Computed values

* ordered In0.75Al0.25N (space group Pm, No. 6), -1% uniaxial strain along [100]: GGA-PBEsol mh* (harmonic average over directions) 0.186 mₑ, energy relative to the unstrained structure 0.972 meV/atom, axial stress under uniaxial loading (tensile positive) -2.089 GPa
* ordered InGa0.5Al0.5O3 (space group P-6m2, No. 187), at 4 GPa: GGA-PBEsol mh* (harmonic average over directions) 1.780 mₑ
* Cu2O (space group Pn-3m), +2.4% biaxial strain in the (001) plane, other dimensions held: r2SCAN meta-GGA mh* (harmonic average over directions) 0.546 mₑ, mean biaxial stress (tension positive) 5.512 GPa; vs experimental value: unstrained Cu2O (cuprite, Pn-3m): hole mass = 0.66 m_e (cyclotron resonance)
* Ca2SrP2O8 (space group R-3m), +3.6% uniaxial strain along [0001], other dimensions held: GGA-PBEsol (remark: doubtful) mh* (harmonic average over directions) 1.996 mₑ
* m-hafnium oxide, +1.5% biaxial strain in the (001) plane: GGA-PBEsol (remark: doubtful) mh* (harmonic average over directions) 2.451 mₑ, energy relative to the unstrained structure 6.486 meV/atom
* α-germanium selenide, +0.75% uniaxial strain along [001]: DFT-LDA mh* (harmonic average over directions) 1.167 mₑ
* InGa3P4 (space group R3m), +1.2% uniaxial strain along [1-100]: DFT-LDA mh* (harmonic average over directions) 0.203 mₑ, energy relative to the unstrained structure 1.202 meV/atom, axial stress under uniaxial loading (tensile positive) 1.516 GPa
* Zn3SeTe2 (space group P3m1, No. 156), -1% biaxial strain in the (0001) plane: r2SCAN meta-GGA mh* (harmonic average over directions) 0.301 mₑ, energy relative to the unstrained structure 1.882 meV/atom, mean biaxial stress (tension positive) -1.129 GPa
* Na2TaNbO6 (space group R3), +0.5% uniaxial strain along [0001]: GGA-PBEsol (remark: doubtful) mh* (harmonic average over directions) 3.056 mₑ
* 4H-SiC (space group P63mc), -2.4% biaxial strain in the (0001) plane: GGA-PBE mh* (harmonic average over directions) 0.726 mₑ, energy relative to the unstrained structure 24.48 meV/atom, mean biaxial stress (tension positive) -15.39 GPa; vs experimental value: unstrained SiC (4H, P63mc): hole mass = 1 m_e (300 K)
* PbCd5S2Se4 (space group Cm), -0.75% uniaxial strain along [010]: r2SCAN meta-GGA (remark: doubtful) mh* (harmonic average over directions) 1.123 mₑ
* ordered Hf0.2Zr0.8O2 (space group I4/m, No. 87), -1.5% biaxial strain in the (001) plane: GGA-PBEsol mh* (harmonic average over directions) 0.697 mₑ, energy relative to the unstrained structure 10.18 meV/atom, mean biaxial stress (tension positive) -9.859 GPa
* Ag2LiCl2Br (space group P3m1), +3% biaxial strain in the (0001) plane: GGA-PBE (remark: doubtful) mh* (harmonic average over directions) 0.913 mₑ
* Ga5AlP2As4 (space group R3, No. 146), at 6 GPa: GGA-PBEsol mh* (harmonic average over directions) 0.228 mₑ
* ordered Hg0.5Mg0.5S (space group P63mc, No. 186): DFT-LDA mh* (harmonic average over directions) 0.302 mₑ, modulus of rigidity (Hill average) 15.39 GPa, VRH-averaged elastic modulus E 42.62 GPa, elastic stiffness c11 85.36 GPa, elastic stiffness c12 56.08 GPa
* Sn2AsF (space group Pmn21, No. 31): rev-vdW-DF2 (remark: doubtful) mh* (harmonic average over directions) 0.438 mₑ
* h-boron nitride, +2% uniaxial strain along [11-20]: rev-vdW-DF2 (remark: doubtful) mh* (harmonic average over directions) 0.987 mₑ
* vacancy-ordered double perovskite cesium platinum iodide, +0.8% biaxial strain in the (111) plane: r2SCAN+rVV10 (remark: doubtful) mh* (harmonic average over directions) 0.820 mₑ
* germanium difluoride (GeF2) (space group P212121, No. 19), -4.5% biaxial strain in the (100) plane: DFT-LDA mh* (harmonic average over directions) 2.232 mₑ, energy relative to the unstrained structure 6.610 meV/atom, mean biaxial stress (tension positive) -1.305 GPa
* ordered In0.25Ga0.75N (space group P3m1, No. 156): GGA-PBEsol mh* (harmonic average over directions) 0.398 mₑ
* ordered K0.5Cs0.5Cl0.5I0.5 (space group P4/mmm, No. 123): GGA-PBE (remark: doubtful) mh* (harmonic average over directions) 1.025 mₑ
* TiZr3O8 (space group I4/mmm), on the lattice of HfZr3O8: r2SCAN meta-GGA (remark: doubtful) mh* (harmonic average over directions) 0.713 mₑ
* BaB2C6 (space group Amm2, No. 38): r2SCAN meta-GGA mh* (harmonic average over directions) 0.281 mₑ
* ordered Hf0.5Zr0.5S0.75Se1.25 (space group P3m1, No. 156), +3% biaxial strain in the (0001) plane, other dimensions held: PBE+D3(BJ) mh* (harmonic average over directions) 0.337 mₑ, energy relative to the unstrained structure 18.27 meV/atom, mean biaxial stress (tension positive) 4.013 GPa
* LaLuAl2O6 (space group I-42m), +3.6% uniaxial strain along [001]: GGA-PBE mh* (harmonic average over directions) 0.931 mₑ, energy relative to the unstrained structure 10.59 meV/atom, axial stress under uniaxial loading (tensile positive) 8.773 GPa
* Pb2MoO5 (space group C2/m), +2% uniaxial strain along [010]: GGA-PBE mh* (harmonic average over directions) 2.699 mₑ, energy relative to the unstrained structure 0.959 meV/atom, axial stress under uniaxial loading (tensile positive) 0.911 GPa
* indium germanate (In2Ge2O7) (space group Fd-3m, No. 227), +1% biaxial strain in the (001) plane: r2SCAN meta-GGA (remark: doubtful) mh* (harmonic average over directions) 1.794 mₑ
* ScAl3O6 (space group R3, No. 146): r2SCAN meta-GGA (remark: doubtful) mh* (harmonic average over directions) 1.056 mₑ
* CsTlAs2F12 (space group P-1): WC (remark: doubtful) mh* (harmonic average over directions) 7.629 mₑ
* matlockite (PbFCl) (space group P4/nmm), +3% biaxial strain in the (001) plane: GGA-PBE mh* (harmonic average over directions) 1.428 mₑ, energy relative to the unstrained structure 6.160 meV/atom, mean biaxial stress (tension positive) 1.582 GPa
* ordered W0.75Mo0.25S1.5Te0.5 (space group Pm, No. 6): GLLB-SC mh* (harmonic average over directions) 0.925 mₑ
* hexagonal Li3Sb (space group P63/mmc): DFT-LDA mh* (harmonic average over directions) 0.458 mₑ